Compound	Symmetry	System	lab value	Theory	Cell volume per atom [Å³ per atom]
GeSiO4	P21	+1% uniaxial strain along [100]	-	GGA-PBE	16
CoAl	P2/m	-	-	GGA-PBE	12
In4PAsSb2	P3m1	-2.25% biaxial strain in the (0001) plane	-	RPBE	32
Zn5S4Se	I-4m2, No. 119	-	-	optB88-vdW	21
Li3BiS3	R3c, No. 161	external pressure of 20 GPa	-	GGA-PBEsol	14
ThPt2Ge2	P4/nmm	-	-	GGA-PBEsol	19
YPtCu4	F-43m, No. 216	-	-	GGA-PBE	15
GaAlN2	P3m1, No. 156	-	-	GGA-PBEsol	11
PbCd2S2Se	P3m1, No. 156	-	-	GGA-PBE	30
In8TeSSe6	R3m, No. 160	(0001) in-plane biaxial strain of -3%	-	PET-OMat-S+D3(BJ) (machine-learned potential)	29
ScPO4	P3121, No. 152	external pressure of 15 GPa	ScPO4 (I41/amd) at ambient pressure: volume 10.43 Å³/atom (diffraction)	GGA-PBEsol	9
GaInAl2N4	P2/m	-	-	PET-OMAD-S (machine-learned potential)	10
Ni	Fm-3m, No. 225	-	volume 10.94 Å³/atom (293 K, diffraction)	GGA-PBE	11
TiO2	P3221, No. 154	-	TiO2 (P42/mnm): volume 10.41 Å³/atom (diffraction)	MACE-MPA-0+D3(BJ) (machine-learned potential)	19
YTaO4	I-4m2, No. 119	-	YTaO4 (P2/c): volume 12.25 Å³/atom (diffraction)	AM05	15
TaGe2	I4/mmm	+2% uniaxial strain along [100]	unstrained TaGe2 (P6222): volume 15.79 Å³/atom (diffraction)	rev-vdW-DF2	17
HfTiN	Cmmm, No. 65	-1.5% uniaxial strain parallel to [100]	-	PET-OMat-S (machine-learned potential)	14
Cd4SnSiO8	I-4, No. 82	-1.5% uniaxial strain parallel to [001]	-	PET-MAD-S 1.6 (machine-learned potential)	15
NiCoAl2	P4/mmm, No. 123	-	-	SevenNet-l3i5 (machine-learned potential)	12
Ta2MoLi	Fm-3m, No. 225	-	-	r2SCAN meta-GGA	16
GeSi2O6	C222	+1.5% uniaxial strain along [010]	-	GGA-PBE	15
Sr2ZnWO6	Fm-3m	-	volume 12.59 Å³/atom (diffraction)	GGA-PBE	13
TiSi	Cmmm, No. 65	-0.8% uniaxial strain parallel to [001]	-	DFT-LDA	14
SrSnNbTiO6	F-43m, No. 216	(001) in-plane biaxial strain of -0.75%	-	GGA-PBE	13